DFT results

Q: What does r²SCAN+rVV10 give for Sr2GeCl6 in P21/c, #14?
A: The calculated minimum vertical gap between the valence and conduction bands is 4.00 eV.

Q: What does r2SCAN give for Li5Hf2F13 (lithium hafnium fluoride) in C2/m, #12?
A: The calculated minimum vertical gap between the valence and conduction bands is 7.72 eV and the calculated band-gap energy (incl. SOC) is 7.69 eV.

Q: What does HSE06 give for palmierite-type strontium orthovanadate?
A: The calculated minimum vertical gap between the valence and conduction bands is 5.47 eV and the calculated band-gap energy (incl. SOC) is 5.28 eV.
As measured, it has a band gap of 3.45 eV (powder, 295 K, UV-visible diffuse reflectance) and an optical gap of 3.75 eV (powder, diffuse reflectance edge).

Task: estimate the HSE06 result for Tl2CuMnS4 (thallium copper manganese sulfide) in Fddd, #70.
Answer: calculated minimum vertical gap between the valence and conduction bands 1.12 eV

Q: What does r²SCAN+rVV10 give for C16H13BrO2 in P21, #4?
A: The calculated minimum vertical gap between the valence and conduction bands is 2.81 eV.

Q: What does HSE06 give for C12H12O7 in P-1, #2?
A: The calculated minimum vertical gap between the valence and conduction bands is 4.13 eV and the calculated band-gap energy (incl. SOC) is 4.13 eV.

Q: What does HSE06 give for Rb3La3NpS8 (rubidium lanthanum neptunium sulfide) in R-3m, #166?
A: The calculated minimum vertical gap between the valence and conduction bands is 3.04 eV.

Task: estimate the HSE06 result for CsLiCdF4 (cesium lithium cadmium fluoride) in P21/m, #11.
Answer: calculated minimum vertical gap between the valence and conduction bands 6.56 eV and calculated band-gap energy (incl. SOC) 6.55 eV

Task: estimate the HSE06 result for Ra2UHfO6 (radium uranium hafnium oxide) in Fm-3m, #225.
Answer: calculated minimum vertical gap between the valence and conduction bands 2.67 eV

Q: What does HSE06 give for gamma-C2S?
A: The calculated minimum vertical gap between the valence and conduction bands is 6.06 eV and the calculated band-gap energy (incl. SOC) is 5.93 eV.

Task: estimate the HSE06 result for BaLa2F8 (barium lanthanum fluoride) in C2/m, #12.
Answer: calculated minimum vertical gap between the valence and conduction bands 9.39 eV and calculated band-gap energy (incl. SOC) 9.34 eV

Q: What does HSE06 give for Fr3Ca2I2Cl5 in I4/mmm, #139?
A: The calculated minimum vertical gap between the valence and conduction bands is 5.30 eV, the calculated band-gap energy (incl. SOC) is 4.91 eV and the calculated minimum direct band gap with spin-orbit coupling is 4.91 eV.

Task: estimate the HSE06 result for Ca3Te2Se in Immm, #71.
Answer: calculated minimum vertical gap between the valence and conduction bands 2.95 eV, calculated band-gap energy (incl. SOC) 2.10 eV and calculated minimum direct band gap with spin-orbit coupling 2.80 eV

Task: estimate the HSE06 result for K2Cu2TiTe4 (potassium copper titanium telluride) in C222, #21.
Answer: calculated minimum vertical gap between the valence and conduction bands 1.60 eV, calculated band-gap energy (incl. SOC) 1.35 eV and calculated minimum direct band gap with spin-orbit coupling 1.59 eV

Task: estimate the HSE06 result for Bi2CuF12 (bismuth copper fluoride) in P-1, #2.
Answer: calculated minimum vertical gap between the valence and conduction bands 2.87 eV and calculated band-gap energy (incl. SOC) 2.83 eV

Task: estimate the HSE06 result for FeSb(PO4)2 in P21/m.
Answer: calculated minimum vertical gap between the valence and conduction bands 2.94 eV and calculated band-gap energy (incl. SOC) 2.91 eV

Task: estimate the HSE06 result for AgInF4 in C2/c.
Answer: calculated minimum vertical gap between the valence and conduction bands 3.03 eV and calculated band-gap energy (incl. SOC) 2.88 eV

Q: What does HSE06 give for FrF5 (francium fluoride) in C2/c, #15?
A: The calculated minimum vertical gap between the valence and conduction bands is 2.36 eV, the calculated band-gap energy (incl. SOC) is 2.26 eV and the calculated minimum direct band gap with spin-orbit coupling is 2.27 eV.

Task: estimate the HSE06 result for Mg2OsH6 (magnesium osmium hydride) in Fm-3m, #225.
Answer: calculated minimum vertical gap between the valence and conduction bands 4.66 eV, calculated band-gap energy (incl. SOC) 4.48 eV and calculated minimum direct band gap with spin-orbit coupling 4.48 eV

Task: estimate the r²SCAN+rVV10 result for FeSn2(CN)6 in P-3, #147.
Answer: calculated minimum vertical gap between the valence and conduction bands 3.86 eV and calculated band-gap energy (incl. SOC) 3.71 eV

Task: estimate the r2SCAN result for LiGaGeO4 in R-3, #148.
Answer: calculated minimum vertical gap between the valence and conduction bands 3.57 eV

Task: estimate the HSE06 result for K3AlAs2 (potassium aluminum arsenide) in P-1, #2.
Answer: calculated minimum vertical gap between the valence and conduction bands 1.16 eV and calculated band-gap energy (incl. SOC) 1.16 eV

Task: estimate the HSE06 result for Sr3LuRhO6 in R-3c.
Answer: calculated minimum vertical gap between the valence and conduction bands 4.14 eV and calculated band-gap energy (incl. SOC) 4.08 eV

Q: What does HSE06 give for Ti2Ru3As2 (titanium ruthenium arsenide) in R3m, #160?
A: The calculated minimum vertical gap between the valence and conduction bands is 0.89 eV and the calculated band-gap energy (incl. SOC) is 0.84 eV.